Q: What does PBEsol give for Ga3PdSr2 (Fmmm, orthorhombic)?
A: The V/N is 24.3 Å3/atom.

Q: What does PBEsol give for Zn2Pu (Fd-3m, cubic)?
A: The V/N is 17.8 Å3/atom.
Measurements on Zn2Pu (Fd-3m) find a volume of 19.47 Å³/atom (diffraction).

Q: What does HSE06+D3 give for C4H5N3Se (P-1, triclinic) (at 1.5 gigapascals) (remark: doubtful: the cell isn't fully relaxed)?
A: The V/N is 10.2 Å3/atom.

Task: estimate the r2SCAN+D3(BJ)+SOC result for Na5NpO6 (C2/m) (+0.75% biaxial strain in the (100) plane).
Answer: V/N 12.6 Å3/atom
As measured, unstrained Na5NpO6 (C2/m) has a volume of 13.07 Å³/atom (298 K, diffraction).

Q: What does EAM (force field) give for Cu3Fe5 (R-3m, rhombohedral)?
A: The V/N is 11.9 Å3/atom.

Task: estimate the PBEsol result for Y2Co2O5 (P42/m).
Answer: V/N 11.2 Å3/atom

Q: What does MACE-MPA-0 (machine-learned potential) give for ordered W1.5Mo1.5Ni (P4mm, tetragonal)?
A: The V/N is 14.6 Å3/atom.

Task: estimate the PET-OMat-S (machine-learned potential) result for NiTi (R-3m, rhombohedral) (remark: doubtful: it relaxed to a cell whose proportions differ from the given one's by over 8%).
Answer: V/N 13.8 Å3/atom
In experiments on NiTi (P21/m), the volume is 13.70 Å³/atom (diffraction).

Task: estimate the r2SCAN result for Al4AgCo3 (P4/mmm, tetragonal) (at 1.5 gigapascals).
Answer: V/N 12.4 Å3/atom

Task: estimate the TM result for Pt2TaLi (P4/mmm, tetragonal).
Answer: V/N 14.2 Å3/atom

Q: What does PET-OMat-S (machine-learned potential) give for B20 RuGe (P2_13, cubic) (uniaxial strain ε = -0.75% along [001])?
A: The V/N is 14.6 Å3/atom.

Task: estimate the PET-OMat-S (machine-learned potential) result for U2OsC2 (I4/mmm) (+3.6% biaxial strain in the (001) plane).
Answer: V/N 15.6 Å3/atom

Q: What does r2SCAN give for Ru2CuAl6 (C2/m) (at 2.5 GPa)?
A: The V/N is 13.6 Å3/atom.

Task: estimate the HSE06 result for InScS2 (R3m, rhombohedral).
Answer: V/N 22.7 Å3/atom

Task: estimate the PBEsol result for MoCr4Zn (F-43m).
Answer: V/N 12.4 Å3/atom

Task: estimate the r2SCAN result for InB3As4 (Cm, monoclinic).
Answer: V/N 22.6 Å3/atom